First-principles data

r²SCAN run on Sr2LuPO6 (Fm-3m, no. 225), initially C2/m finished: density = 6.750 g/cm³, mean distance to the nearest neighbour = 1.976 Å, lattice constant a = 7.773 Å, shortest distance from Lu to another atom = 2.160 Å
PET-OMat-S (machine-learned potential) run on zinc metagermanate ilmenite, (11-20) in-plane biaxial strain of -1.5% finished: energy relative to the unstrained cell = 4.384 meV/atom, mean in-plane stress, positive in tension = -4.615 GPa
GGA-PBEsol run on Sc4Au6LiCu (I4mm, no. 107) finished: theoretical band gap = 0.00 eV
HSE run on KLi2F3 (I4/mmm), on the lattice of RbLi2F3 finished: theoretical smallest direct gap = 8.985 eV
MACE-MPA-0 (machine-learned potential) run on TaRhCo (P63/mmc, no. 194) finished: shear modulus (Hill average) = 111.2 GPa, Young's modulus (Hill average) = 294.7 GPa, elastic constant C11 = 452.3 GPa, elastic constant C12 = 233.1 GPa, elastic constant C13 = 162.1 GPa, elastic constant C33 = 503.2 GPa
GGA-PBEsol run on ordered LaAl0.25Ga0.75 (Cm, no. 8), (001) plane strained biaxially by +2%, remaining dimensions unchanged finished: lowest optical phonon at the zone centre (negative if imaginary) = 59.96 cm⁻¹
r²SCAN run on Ni9CdIn2 (P-3m1, no. 164) finished: volume = 12.6 Å³/atom
r²SCAN run on ilmenite TiNiO3 (R-3, no. 148) (remark: not the ground state) finished: volume = 10.0 Å³/atom; vs lab value: volume = 10.08 Å³/atom (diffraction)
DFT-LDA run on NiSiP (F-43m, no. 216) finished: formation energy = -0.21 eV/atom
PET-OMat-S (machine-learned potential) run on LaAu2Ga2 (I4/mmm) finished: elastic constant C44 = 26.46 GPa, Poisson's ratio (Hill average) = 0.360, longitudinal speed of sound in a polycrystal = 3.353 km/s, transverse speed of sound in a polycrystal = 1.567 km/s, elastic Debye temperature = 189.1 K
WC run on Rb2YScS4 (P-3m1) finished: theoretical smallest direct gap = 2.461 eV
GGA-PBEsol run on ZnZr3 (Pmmn, no. 59) finished: theoretical band gap = 0.00 eV
HISS+SOC run on CsKNaLuF6 (I-4, no. 82) finished: volume = 17.4 Å³/atom
MACE-MPA-0 (machine-learned potential) run on Nb4Ag3 (P6/mmm) finished: volume = 17.8 Å³/atom
GGA-PBEsol run on ZrRh5 (P2/m, no. 10) finished: theoretical band gap = 0.00 eV
Stillinger-Weber (force field) run on Zn3S2Se (P3m1), +3% biaxial strain in the (0001) plane finished: energy relative to the unstrained cell = 15.34 meV/atom, mean in-plane stress, positive in tension = 3.930 GPa